Within rev-vdW-DF2, C₆H₆(ads) on Mo₅Si₃(110) with Si termination is found to have a change in zero-point vibrational energy (ZPVE) upon adsorption of -0.04 eV, a sum of net atomic Bader charges over the adsorbate of -1.42 e, an adsorption-induced work function change at a coverage of one adsorbate per 1.01 nm² of -0.64 eV and a highest harmonic wavenumber of the adsorbate of 3087 cm-1.
Within r2SCAN with HSE06 band edges + a polaron self-interaction correction, a Ga dopant on a Nb site in B-Nb₂O₅ (under the most favourable growth conditions for the dopant, Δμ_Ga = -3.64 eV and Δμ_Nb = -7.36 eV relative to the elemental phases) (remark: not checked against measurements) is found to have an E_form at the VBM (q = -1) of 4.97 eV.
An O atom (of a hydroxyl; neighbours Ga at 1.87 Å (which has 4 O), In at 2.13 Å (5 O); H at 1.001 Å; 1.0 Å from the defect) at interstitial H (charge +1; as a hydroxyl; nearest metals In at 2.5 Å, Ga at 2.5 Å, In at 2.6 Å, Ga at 3.0 Å and Ga at 3.0 Å) in amorphous indium gallium zinc oxide with an atomic ratio of In:Ga:Zn = 1:2:1 (1 eV line broadening, absolute energy scale set by the measured peak of ZnO) was studied in r2SCAN with half a core hole (remark: not checked against measurements; a learned potential made the glass; includes a lasting rearrangement of the glass), where its O K-edge absorption cross section at the 1st of 3 peaks equals 1.25 Mb, its O K-edge XANES peak height (absolute cross section, 2nd of 3 peaks) equals 1.24 Mb and its O K-edge XAS peak height (absolute cross section, 3rd of 3 peaks) equals 0.45 Mb.
An In atom (neighbours O at 2.06, 2.11, 2.15, 2.21, 2.21 and 2.57 Å; nearest metal In at 3.20 Å; 2.77 Å from the defect) at interstitial H (charge +1; as a hydroxyl; nearest metals In at 2.6 Å, In at 2.6 Å, In at 2.8 Å, In at 2.8 Å and In at 3.5 Å) in In₂O₃ in the amorphous phase was studied in HSE06 ΔSCF on r2SCAN geometries (remark: not checked against measurements; a learned potential made the glass; without the cell's charged background, about 0.2 eV higher per unit of positive charge), where its In 3d core-level binding energy shift relative to the In average in the defect-free film equals 0.08 eV.
cyclo[C(CH₂CH₂)CHCHCHCHCH]* → cyclo[C(CHCH₂)CHCHCHCHCH]* + H* on Ru(101̄5) was studied in optB88-vdW//rev-vdW-DF2 (remark: not checked against measurements), where its ΔEr (each adsorbed species calculated separately) equals -0.65 eV.
gaseous CoO(OH) (name: hydroxooxocobalt) was studied in B2GP-PLYP-D3(BJ)//ωB97X-D3(BJ) (remark: not checked against measurements; the double hybrid and the other functionals disagree), where its vertical ionization energy equals 11.58 eV.
the gas-phase dissociation ZnEt(NHMe)⁻ → ZnEt + NHMe⁻ was studied in ωB97M-V//ωB97X-D3(BJ) (remark: not checked against measurements; the ion is at best metastable), where its energy change on dissociation at 0 K equals 2.40 eV.
the reaction RuI* → Ru* + I* on Ru/Si-terminated CsCl-type RuSi(110) was studied in r2SCAN+rVV10//rev-vdW-DF2 (remark: this method puts whole depositions too far uphill), where its ΔEr (each adsorbed species calculated separately) equals 0.35 eV.
Within a collision-limit estimate on PBE0-D3(BJ), the gas-phase reaction InCl2(OSiH3) → InCl(OSiH3) + Cl (remark: not checked against measurements) is found to have a log10 of an upper bound on the high-pressure rate constant in s⁻¹ at 200 °C of -22.1, a log10 of an upper bound on the high-pressure rate constant in s⁻¹ at 300 °C of -15.3 and a log10 of an upper bound on the high-pressure rate constant in s⁻¹ at 400 °C of -10.5.
Within DFT (r2SCAN), LaOs2Si2 [I4/mmm] is found to have a cell parameter a of 4.2327 Å and a cell length c of 10.0238 Å. When it is measured, a = 4.199 Å.
Within r2SCAN+rVV10, Fe_Mo–V_S complex in free-standing monolayer 2H-MoS₂ (remark: a lower bound, as the guest's own compounds aren't counted; not checked against measurements) is found to have an E^f(q = 0) at the Mo-rich limit, Fe chemical potential set by bulk bcc Fe of 3.72 eV and an E^f(q = 0) at the S-rich limit, Fe chemical potential set by bulk bcc Fe of 2.33 eV.
AlN (wurtzite), Zn content 25% and Si content 25% of cation sites (fully relaxed Al₂₄Zn₁₂Si₁₂N₄₈ supercell, one special quasi-random structure) was studied in DFT (LDA) (remark: the same calculation in r2SCAN+rVV10 missed its lab check), where its electromechanical coupling factor kt² equals 3.9 %.
polar orthorhombic (Pca21) Hf0.5Zr0.5O2 with Ge on 6.25% of the cation sites ((111) film at +1% biaxial strain, one quasi-random Hf15Zr15Ge2O64 cell) was studied in DFT (LDA) (remark: not checked against measurements), where its a-axis lattice constant equals 5.244 Å, its unit-cell parameter b equals 4.987 Å and its cell length c equals 5.011 Å.
The reaction Mo(CO)6 → Mo(CO)5* + CO at a full inhibitor layer of butylamine (bound by BuNH2 → C4H11N*; 1.7 per nm²) on amorphous Si3N4 with 4.3 NH2 and 4.3 NH per nm² (1.16 nm² cell) was studied in rev-vdW-DF2//r2SCAN+rVV10 (remark: not checked against measurements; its edge-sharing tetrahedra may be unusually reactive; one patch of a glass that a learned potential made; the reference layer relaxed to a lower form; the slab has a lower form), where its transition-state energy relative to the separated reactants equals 0.60 eV, its activation energy from the adsorbed state equals 1.07 eV, its ΔETS, inhibited minus uninhibited surface, each at its best site equals -0.06 eV, its energy of the adsorbed products relative to the separated reactants equals -0.11 eV and its ΔE_rxn (separated reactants → separated products) equals 0.11 eV.
Within LAK on r2SCAN geometries, an In atom (neighbours O at 2.06, 2.11, 2.12, 2.22 and 2.51 Å; nearest metal Ga at 2.94 Å; 5.33 Å from the defect) at an O vacancy (charge +1; the missing O was bonded to 1 In, 1 Ga and 2 Zn; nearest metals Ga at 1.9 Å, Zn at 2.0 Å, In at 2.5 Å, Zn at 2.6 Å and Zn at 3.3 Å) in InGaZnO₄ in the amorphous phase (remark: not checked against measurements; a learned potential made the glass; it may ionize in a larger cell; the isotropic part lacks core polarization; this form is never the stable one in HSE06) is found to have an isotropic hyperfine constant A_iso of ¹¹⁵In of 128 MHz, a principal value of A(¹¹⁵In) with the smallest magnitude of 126 MHz, a principal hyperfine parameter Aii of ¹¹⁵In (second largest in magnitude) of 126 MHz and a ¹¹⁵In A-tensor principal value (largest by absolute value) of 130 MHz.
the aqueous cleavage of the Si-O bond of Si(OH)3-OSi(OH)3 (a cluster model of SiO2) by F⁻ with NH4⁺ (3 further explicit waters, etchant at 1 mol/L, its parts already together, associative path) was studied in PBE0-D3(BJ)/SMD//B3LYP-D4 (remark: this method missed its lab check), where its maximum Gibbs energy rise from the reactants or any minimum to a later transition state at 25 °C equals 57.2 kJ/mol and its log10(k_Eyring/s⁻¹) per bond at 25 °C with 1 mol/L pre-associated etchant equals 2.8.
Within HSE06 (relaxed in HSE06), interstitial H in amorphous In-Ga-Zn-O with an In:Ga:Zn atomic ratio of 1:4:1 (174-atom supercell, sample 8) (remark: a learned potential made the glass; the activation energy is too high, to judge by measurements) is found to have an Em (long-range, from the deepest site), q = +1 of 1.60 eV.
One HCl molecule in hydrogenated amorphous carbon (a-C:H) with 36% H (modelled as C96H54) (at one cell's bottleneck, in a ring of 17 C atoms, centred 1.51 Å from the nearest atom of the undisturbed glass, closest contact H to C 1.92 Å) was studied in rev-vdW-DF2 on r2SCAN+rVV10 geometries (remark: not checked against measurements; the glass is a bond-switching model; for the intact gas, which may also react with the glass), where its energy barrier for permeation from the gas phase to the highest saddle point on the most favourable path through the glass equals 2.46 eV and its Ea for diffusion (highest transition state on the easiest route through the glass vs. the most stable site) equals 2.70 eV.
one carbon atom introduced into the amorphous WSi₂ structure (in one cell, at the most stable site, with nearby atoms Si 1.87, Si 1.93, Si 1.98, Si 1.99, Si 1.99 Å away) was studied in DFT (r2SCAN) (remark: a learned potential made the glass), where its QTAIM charge on C equals -2.80 e, its approximate volume change per added C atom equals 1.5 Å³ and its max. displacement u_max of the host atoms (reached by Si) equals 0.31 Å.
An O atom (bonded to 2 In and 1 Ga; 1.49 Å from the defect) at interstitial H (charge -1; as a hydroxyl; nearest metals In at 2.5 Å, In at 2.7 Å, Ga at 2.8 Å, In at 2.8 Å and In at 2.9 Å) in amorphous indium gallium zinc oxide with an atomic ratio of In:Ga:Zn = 2:2:1 was studied in DFT (r2SCAN) (remark: such values missed their lab check; a learned potential made the glass; metals trap two of the electrons, and in HSE06 such forms are almost never as stable as charge +1), where its ¹⁷O quadrupolar coupling constant C_Q equals 3.28 MHz and its electric-field-gradient (EFG) asymmetry η equals 0.84.
V_O–2F complex near the interface of a-SiO₂ on a-InGaZnO₄ (in the amorphous InGaZnO₄, 2.2 Å away from interface 1) was studied in HISS (remark: one site in one model; not checked against measurements), where its binding energy against dissociation into 2 free F atoms (positive = bound), with charge 0 conserved equals 9.43 eV and its total energy gain from adding 2 free F atoms, with the Fermi level at the bottom of the conduction band of amorphous InGaZnO₄ equals 9.43 eV.
An O atom (bonded to 2 Si at 1.57 to 1.81 Å with an angle of 158°; 2.2 Å from the defect's centre; 2.1 Å into the amorphous SiO2 from the interface) at interstitial H (charge -1; 3.8 Å into the amorphous SiO2 from the interface) in a stack of structural model 2 of SiO₂ on (001)-oriented Si was studied in HSE06 ΔSCF (remark: atoms' shifts narrowly missed their lab check; one small model of the interface), where its O 1s chemical shift from the average binding energy in the bulk-like region of the amorphous SiO₂ in the absence of the defect equals -2.61 eV.
a CuInP₂S₆ single layer adopting the CuInP₂S₆-type lattice (in a form with no polar shift, on its own relaxed lattice) was studied in DFT (r2SCAN) (remark: not checked against measurements), where its energy measured from the polar state equals 296.45 meV per 10-atom cell.
WSi2 [I4/mmm] (C11b structure, under a constant hydrostatic pressure of 8 GPa, in shear on (110) along [1-11], other stresses relaxed, stress and strain counted from the hydrostatic state) was studied in DFT (r2SCAN), where its minimum phonon frequency over q-points commensurate with a small supercell at a shear strain of 21% (excluding acoustic modes at Γ, imaginary given as negative) equals 0.98 THz.